## ThMnCoGe2 (I-4m2)
DFT-r2SCAN results
V/N: 17.8 Å³/atom

## rhombohedral Ag4 O12 Si3 Zr2 (#167)
DFT-r2SCAN results
V/N: 13.3 Å³/atom

## tetragonal Rh1 Ru1 U1 Zn1 (#129)
DFT-r2SCAN results
V/N: 16.6 Å³/atom

## monoclinic Mg1 O9 V8 (#12)
DFT-r2SCAN results
V/N: 9.8 Å³/atom

## RbC8I (Imm2)
rev-vdW-DF2 results
V/N: 16.4 Å³/atom

## BaSrCe2O6 (R3)
DFT-r2SCAN results
V/N: 17.6 Å³/atom

## monoclinic Ag1 Cu1 F3 (#15)
DFT-r2SCAN results
V/N: 12.4 Å³/atom

## Na3YBr6 (P21/c)
r2SCAN+rVV10 results
V/N: 28.7 Å³/atom

## hexagonal Ga1 K1 O4 Si1 (#173)
DFT-PBE results
V/N: 15.4 Å³/atom

## RaAl2Se4 (I422)
HSEsol results
V/N: 29.3 Å³/atom

## monoclinic Ag1 F8 Sn1 (#9)
DFT-r2SCAN results
V/N: 13.9 Å³/atom

## PdF4 (I41md)
r2SCAN+rVV10 results
V/N: 12.2 Å³/atom
experimental value: PdF4 (Fdd2): volume 12.57 Å³/atom (diffraction)

## hexagonal Bi1 Cl6 Sc1 (#174)
r2SCAN+rVV10 results
V/N: 26.2 Å³/atom

## monoclinic NbAs₂ (niobium diarsenide) (#12)
r2SCAN+rVV10 results
V/N: 18.1 Å³/atom
experimental value: volume 18.01 Å³/atom (295 K, diffraction)

## CaGe3Se4 (Pm)
DFT-r2SCAN results
V/N: 24.8 Å³/atom

## tetragonal LiCa₂C₃H (#127)
DFT-PBE results
V/N: 12.5 Å³/atom
experimental value: volume 12.48 Å³/atom (150 K, diffraction)

## defect chalcopyrite HgGa2S4 (I-4)
DFT-r2SCAN results
V/N: 22.9 Å³/atom
experimental value: volume 22.21 Å³/atom (diffraction)

## orthorhombic B2 Ir1 Os2 Pa1 (#65)
DFT-PBEsol results
V/N: 13.1 Å³/atom

## α-hafnium nitride bromide
DFT-r2SCAN results
V/N: 22.0 Å³/atom
experimental value: volume 21.12 Å³/atom (diffraction)

## tetragonal Ca1 Na1 P1 (#129)
DFT-r2SCAN results
V/N: 22.8 Å³/atom

## cubic F3 Tl1 Zn1 (#221)
DFT-PBE results
V/N: 14.8 Å³/atom

## tetragonal Nd1 Os2 Si2 (#139)
DFT-PBE results
V/N: 17.5 Å³/atom

## Tm2TeO6 (P321)
r2SCAN+rVV10 results
V/N: 13.0 Å³/atom

## LiAlF4 (Cccm)
DFT-HSE06 results
V/N: 12.0 Å³/atom

## tetragonal Br5 Mn2 Rb9 Se4 (#139)
r2SCAN+rVV10 results
V/N: 37.5 Å³/atom

## trigonal Ag1 Cr1 K1 O4 (#164)
r2SCAN+U results
V/N: 14.8 Å³/atom

## Ac4C2Cl5 (Immm)
r2SCAN+rVV10 results
V/N: 26.9 Å³/atom

## monoclinic KY(SO₄)₂ (potassium yttrium double sulfate) (#5)
DFT-r2SCAN results
V/N: 14.2 Å³/atom

## hexagonal Mn1 Ni3 (#194)
DFT-r2SCAN results
V/N: 11.3 Å³/atom
experimental value: Mn1 Ni3 (Pm-3m): volume 11.60 Å³/atom (diffraction)

## Sr7V2O11 (I4/mmm)
r2SCAN+U results
V/N: 14.5 Å³/atom

## monoclinic Cl3 Lu2 N1 (#11)
DFT-HSE06 results
V/N: 23.0 Å³/atom

## cubic Fe2 Sn1 (#227)
DFT-PBE results
V/N: 14.8 Å³/atom
experimental value: Fe2 Sn1 (P63/mmc): volume 13.45 Å³/atom (diffraction)